* body-centered cubic Pb: BEEF-vdW cell volume per atom 33.1 Å³ per atom [measured: Pb (Fm-3m): volume = 30.32 Å³/atom (diffraction)]
* Mo5W (Cmmm): PET-OMat-S (machine-learned potential) cell volume per atom 15.9 Å³ per atom
* Ag2S3Si (Cc): r2SCAN cell volume per atom 21.2 Å³ per atom
* Al4IrPd2 (Cmmm): r2SCAN+SOC cell volume per atom 15.2 Å³ per atom
* ordered Cd0.25Hg0.75Te0.75Se0.25 (Cm): HISS cell volume per atom 33.0 Å³ per atom
* InSb (I41/amd): SOGGA cell volume per atom 25.6 Å³ per atom [measured: InSb (F-43m): volume = 33.98 Å³/atom (diffraction)]
* Ba2CaScSb2 (P-4m2): r2SCAN cell volume per atom 35.2 Å³ per atom
* AlSc4Zr (P4/mmm): PBEsol cell volume per atom 21.8 Å³ per atom
* RbLiCdTe2 (I-4m2): LDA cell volume per atom 29.4 Å³ per atom
* ScAlN2 (P-4m2), at 2 GPa: PBEsol cell volume per atom 12.2 Å³ per atom
* HfZr3Pd2 (P4mm): PET-OMat-S (machine-learned potential) cell volume per atom 20.0 Å³ per atom
* AgCuIn2Te4 (I-42m), -1% biaxial strain in the (001) plane: HSE06 cell volume per atom 32.0 Å³ per atom
* CuFSbSr (P4/nmm): HSE06 cell volume per atom 20.9 Å³ per atom
* ordered Sn0.2Ge0.8Se0.8Te0.2 (R3m), -0.75% biaxial strain in the (0001) plane: SevenNet-l3i5 (machine-learned potential) cell volume per atom 25.7 Å³ per atom
* ScSF (Pnma): r2SCAN cell volume per atom 16.2 Å³ per atom
* AgAlTi2 (P4/mmm): EAM (force field) cell volume per atom 17.7 Å³ per atom
* MnO6Pd2Pt (Cmmm): PBEsol cell volume per atom 11.0 Å³ per atom
* 2H-CSi, +1.5% biaxial strain in the (11-20) plane: r2SCAN+rVV10 cell volume per atom 10.6 Å³ per atom [measured: unstrained CSi (P63mc): volume = 10.34 Å³/atom (diffraction)]
* HfP2Sc (C2/m): HSE06 cell volume per atom 18.1 Å³ per atom
* ordered Cs0.5Rb0.5LiZnS2 (C2): PBEsol cell volume per atom 22.3 Å³ per atom
* Sc2Zn2Zr (I4/mmm): TM cell volume per atom 19.4 Å³ per atom
* NbO10V3 (Pm): SCAN+rVV10 cell volume per atom 11.5 Å³ per atom
* CuSnO3 (Pmma): HSE06+D3(BJ) cell volume per atom 11.3 Å³ per atom
* Cl4OW (I4): rVV10 cell volume per atom 23.1 Å³ per atom [measured: volume = 23.94 Å³/atom (diffraction)]
* O3W (Pbcm), -1.5% uniaxial strain along [100]: r2SCAN cell volume per atom 13.9 Å³ per atom [measured: unstrained O3W (P21/c): volume = 13.24 Å³/atom (diffraction)]
* ordered MgSnSe1.5Te0.5 (Cm), -2% biaxial strain in the (100) plane: PET-OMat-S (machine-learned potential) cell volume per atom 25.5 Å³ per atom
* Cu5Ge (C2/m): PET-OMat-S (machine-learned potential) cell volume per atom 12.5 Å³ per atom
* PtTe (R3m): HSEsol cell volume per atom 21.7 Å³ per atom [measured: PtTe (P63/mmc): volume = 19.93 Å³/atom (diffraction)]
* At2Br3Cl3IRb3 (Cm): PBEsol cell volume per atom 35.6 Å³ per atom
* V4FeW3 (Im-3m): PET-OMAD-S (machine-learned potential) cell volume per atom 13.5 Å³ per atom
* GeHf (Fm-3m): PBEsol cell volume per atom 19.3 Å³ per atom
* CsKH2S2 (Pm): r2SCAN+SOC cell volume per atom 27.7 Å³ per atom